Simulation summary

| crystal | symmetry | method | average volume per atom [Å3/atom] | lab value |
|---|---|---|---|---|
| Tm2CdS4 | Fd-3m | vdW-DF3-opt2 | 24 | - |
| Ag₂CrO₄ | Pnma, No. 62 | revTPSS | 14 | volume 13.99 Å³/atom (diffraction) |